Simulation summary

With PBEsol, we obtain for Co2Ni3Pd3 (P2/m) (-2% uniaxial strain along [010]) a net spin moment of 0.81 Bohr magnetons per atom.
With optB88-vdW+U, we obtain for CdNi2Br6 (P-31m) a net spin moment of 0.44 Bohr magnetons per atom.
With r2SCAN, we obtain for Cr2AuSe4 (Fd-3m) (spins parallel) a net spin moment of 0.78 Bohr magnetons per atom.
With r2SCAN+rVV10, we obtain for Nb2MnS4Se2 (P3m1, no. 156) (spins ferromagnetic) a net spin moment of 0.31 Bohr magnetons per atom.
With HSE06, we obtain for FeSi2 (I4/mmm, no. 139) a net spin moment of 0.66 Bohr magnetons per atom.
With r2SCAN+SOC, we obtain for C10H24N2NiO6 (C2, no. 5) (at 4 GPa) a net spin moment of 0.05 Bohr magnetons per atom.
Calculations on Y2CoTiO6 (R-3) with vdW-DF-cx yield a net spin moment of 0.10 Bohr magnetons per atom.
With HSE06, we obtain for MnFe4Pt3Pd4 (Pmmm) (+1.5% shear strain between [100] and [010]) (remark: not the ground state) a net spin moment of 1.71 Bohr magnetons per atom.
Calculations on TaFe6Zn (P4/mmm) with PBEsol yield a net spin moment of 1.49 Bohr magnetons per atom.
Calculations on Ru2CoSb (Fm-3m, no. 225) (+3% biaxial strain in the (111) plane, other dimensions held) with rVV10 yield a net spin moment of 0.67 Bohr magnetons per atom.
With AM05, we obtain for VBa2O3 (C2/m, no. 12) a net spin moment of 0.00 Bohr magnetons per atom.
With r2SCAN, we obtain for Al3Co2Fe2Si (P4/mmm, no. 123) (P4/mmm order with 17% unlike pairs) (remark: doubtful) a net spin moment of 0.02 Bohr magnetons per atom.
Calculations on Tl4MoS4 (P-43m) with PBEsol (remark: doubtful) yield a net spin moment of 0.03 Bohr magnetons per atom.
Calculations on Pd5VTe (P4/mmm, no. 123) (-1.5% uniaxial strain along [001]) with r2SCAN yield a net spin moment of 0.00 Bohr magnetons per atom.
With HSE06, we obtain for CrScO4 (I4_1/amd, no. 141) (started as Fddd) a net spin moment of 0.17 Bohr magnetons per atom.
With BEEF-vdW, we obtain for BiVCl6 (R-3) a net spin moment of 0.25 Bohr magnetons per atom.
With HSE06, we obtain for Mn5B2 (C2/c, no. 15) a net spin moment of 2.62 Bohr magnetons per atom.
With LDA+SOC, we obtain for USbBi (P4/nmm) (+2.4% biaxial strain in the (001) plane) a net spin moment of 0.00 Bohr magnetons per atom.
Calculations on URhAl (P-62m) (+0.75% uniaxial strain along [0001]) with HSE06 yield a net spin moment of 0.75 Bohr magnetons per atom. Measurements on unstrained URhAl (P-62m) find a saturation moment per atom of 0.35 μB (single crystal, 2 K, SQUID magnetometry).
With PBEsol, we obtain for Cr6Ti2C4AsP3 (Cm, no. 8) (on the lattice of Ti2V6C4AsP3) a net spin moment of 0.22 Bohr magnetons per atom.
With r2SCAN, we obtain for Al3Co6Y2B (P-6m2, no. 187) (-2% uniaxial strain along [0001]) (remark: doubtful) a net spin moment of 0.30 Bohr magnetons per atom.
Calculations on NiCa2O4 (I4/mmm, no. 139) (spins alternating (110) planes) with HSE06 yield a net spin moment of 0.00 Bohr magnetons per atom.
With HISS, we obtain for Au2Mn (I4/mmm, no. 139) a net spin moment of 1.48 Bohr magnetons per atom. Measurements on it find a saturation moment per atom of 1.16 μB (in a saturating field, field-induced ferromagnetic state, above 20 kOe).
With LDA, we obtain for NiPt2Rh3Fe2 (Pmm2, no. 25) (on the lattice of Fe2Co3Pt2Ni) a net spin moment of 0.88 Bohr magnetons per atom.
With GAM, we obtain for L12 Mn3Ge a net spin moment of 2.75 Bohr magnetons per atom. In experiments on Mn3Ge (D0_22, I4/mmm), the saturation moment per atom is 0.23 μB (298 K, composition Mn3.4Ge).
With r2SCAN, we obtain for OsBaF6 (R-3, no. 148) a net spin moment of 0.25 Bohr magnetons per atom.
Calculations on Ni2Mn (Immm, no. 71) with PBEsol (remark: not the ground state; doubtful) yield a net spin moment of 0.69 Bohr magnetons per atom.
Calculations on Pt4RhFe (Amm2, no. 38) with LDA yield a net spin moment of 0.76 Bohr magnetons per atom.
With GAM, we obtain for RuBa3O6 (C2/m, no. 12) a net spin moment of 0.20 Bohr magnetons per atom.
With r2SCAN, we obtain for Ti4FeCu3 (P4/mmm) (remark: doubtful) a net spin moment of 0.27 Bohr magnetons per atom.
Calculations on TiSc2Ge (Cmcm, no. 63) with AM05 yield a net spin moment of 0.57 Bohr magnetons per atom.
With PBEsol, we obtain for RuCuSr3O6 (C2/c, no. 15) a net spin moment of 0.17 Bohr magnetons per atom.